| Compound | Space group | System | Theory | Remark | Result | observed |
|---|---|---|---|---|---|---|
| K2NiF4-type dicalcium silicate | I4/mmm | - | HSE06 | - | lattice parameter a 3.569 Å; c-axis length 11.65 Å | a = 3.564, c = 11.66 Å (powder) |
| orthorhombic intermetallic IrCuZn6 | Pmm2 | mercury dopant on a zinc site (site 1 of 4), 1/24 substitution | r2SCAN | - | lattice parameter a 4.277 Å; lattice constant b 5.349 Å; c-axis length 4.801 Å; average bond length at the dopant site (12 nearest neighbors) 2.762 Å; ΔV_atom/V_atom 2.094 % | - |
| monoclinic indium zirconium fluoride In2ZrF6 | C2/m | bromine dopant on a fluorine site (site 1 of 2), 1/18 substitution | PBEsol | doubtful | lattice parameter a 7.573 Å; lattice constant b 7.720 Å; c-axis length 6.936 Å; ΔV_atom/V_atom 5.740 % | - |
| TiNbCN | I41md | - | r2SCAN | - | lattice parameter a 4.363 Å; c-axis length 8.778 Å; D_calc 6.630 g cm⁻³; ⟨d_NN⟩ 2.133 Å; minimum atomic pair distance r_min 2.087 Å | - |
| orthorhombic In3Al2AsSb4 | Imm2 | - | r2SCAN | - | lattice parameter a 4.452 Å; lattice constant b 4.469 Å; c-axis length 31.52 Å | - |
| trigonal Cd8S3Se5 | P3m1 | bromine dopant on a selenium site (site 2 of 5), 1/15 substitution | r2SCAN | - | lattice parameter a 4.287 Å; c-axis length 28.02 Å; average bond length at the dopant site (4 nearest neighbors) 2.901 Å; ΔV_atom/V_atom 1.272 % | - |
| tetragonal scandium indium nitride ScInN2 | P-4m2 | carbon dopant on a nitrogen site, 1/16 substitution | r2SCAN | - | lattice parameter a 3.512 Å; c-axis length 4.901 Å; average bond length at the dopant site (4 nearest neighbors) 2.203 Å; ΔV_atom/V_atom 0.799 % | - |
| B4P3As | I-42m | - | HSE06 | - | lattice parameter a 4.580 Å; c-axis length 9.157 Å; D_calc 3.649 g cm⁻³; ⟨d_NN⟩ 1.968 Å; average distance from As to its 4 nearest neighbors 2.048 Å | - |
| monoclinic In3Al2N3As2 | Cm | - | r2SCAN | - | lattice parameter a 12.29 Å; lattice constant b 3.653 Å; c-axis length 9.218 Å | - |
| hexagonal barium chromium sulfide BaCrS3 | P63/mmc | antimony dopant on a chromium site, 1/6 substitution | PBEsol | - | lattice parameter a 6.617 Å; c-axis length 5.652 Å; average bond length at the dopant site (6 nearest neighbors) 2.472 Å; ΔV_atom/V_atom 4.255 % | - |
| La2Au3Al4Ge | C222 | Ga substituting for Al (site 3 of 3), 1 in 12 | r2SCAN | - | lattice parameter a 6.288 Å; lattice constant b 6.316 Å; c-axis length 10.42 Å; average bond length at the dopant site (5 nearest neighbors) 2.619 Å; ΔV_atom/V_atom 0.051 % | - |
| monoclinic hafnium tantalum niobium carbide HfTa2Nb2C5 | C2/m | silicon dopant on a carbon site (next to 1 Hf, 2 Nb and 3 Ta), 1/15 substitution | r2SCAN | - | lattice parameter a 10.17 Å; lattice constant b 4.551 Å; c-axis length 7.199 Å; average bond length at the dopant site (6 nearest neighbors) 2.436 Å; ΔV_atom/V_atom 3.347 % | - |
| rhombohedral InGa4P2Sb3 | R3m | - | PBEsol | - | lattice parameter a 4.196 Å; c-axis length 51.43 Å | - |
| rhombohedral BaFe2P2O8 | R-3 | arsenic dopant on a phosphorus site, 1/8 substitution | r2SCAN | - | lattice parameter a 4.855 Å; c-axis length 23.70 Å; average bond length at the dopant site (4 nearest neighbors) 1.695 Å; ΔV_atom/V_atom 0.998 % | - |
| Heusler MgNi2In | - | lead dopant on a magnesium site, 1/8 substitution | r2SCAN | - | lattice parameter a 6.154 Å; average bond length at the dopant site (8 nearest neighbors) 2.660 Å; ΔV_atom/V_atom 1.774 % | - |
| rhombohedral intermetallic Au3Cu2 | R-3m | platinum dopant on a gold site (next to 9 Au and 3 Cu), 1/21 substitution | r2SCAN | - | lattice parameter a 2.855 Å; c-axis length 32.60 Å; average bond length at the dopant site (12 nearest neighbors) 2.813 Å; ΔV_atom/V_atom -0.496 % | - |
| orthorhombic Y2S2Se | Immm | chlorine dopant on a sulfur site, 1/14 substitution | r2SCAN | - | lattice parameter a 4.026 Å; lattice constant b 5.379 Å; c-axis length 12.74 Å; average bond length at the dopant site (4 nearest neighbors) 2.872 Å; ΔV_atom/V_atom -0.272 % | - |
| ferroelectric lithium niobate | - | gallium dopant on a niobium site, 1/8 substitution | r2SCAN | - | lattice parameter a 5.108 Å; c-axis length 13.94 Å; average bond length at the dopant site (6 nearest neighbors) 1.978 Å; ΔV_atom/V_atom -0.483 % | - |
| cubic intermetallic WFe4Al | F-43m | zinc dopant on an aluminum site, 1/4 substitution | r2SCAN | - | lattice parameter a 6.710 Å; average bond length at the dopant site (16 nearest neighbors) 2.808 Å; ΔV_atom/V_atom -0.229 % | - |
| tetragonal intermetallic NbMnRu2 | P4/mmm | - | r2SCAN | - | lattice parameter a 4.304 Å; c-axis length 3.175 Å | - |
| layered perovskite Sr2RuO4 | I4/mmm | P substituting for Ru, 1 in 5 | r2SCAN | - | lattice parameter a 3.815 Å; c-axis length 12.71 Å; average bond length at the dopant site (6 nearest neighbors) 1.741 Å; ΔV_atom/V_atom -2.480 % | - |
| monoclinic yttrium indium aluminum nitride YInAl6N8 | Pm | tin dopant on an aluminum site (site 2 of 6), 1/12 substitution | r2SCAN | - | lattice parameter a 5.576 Å; lattice constant b 3.250 Å; c-axis length 10.80 Å; average bond length at the dopant site (4 nearest neighbors) 2.088 Å; ΔV_atom/V_atom 3.105 % | - |
| orthorhombic intermetallic CsKZnSn | Amm2 | - | r2SCAN | - | lattice parameter a 6.765 Å; lattice constant b 11.58 Å; c-axis length 8.254 Å | - |
| tetragonal intermetallic Sc4FeCo3 | I4/mmm | gallium dopant on a cobalt site (site 1 of 2), 1/12 substitution | r2SCAN | - | lattice parameter a 4.401 Å; c-axis length 12.47 Å; average bond length at the dopant site (8 nearest neighbors) 2.758 Å; ΔV_atom/V_atom 1.720 % | - |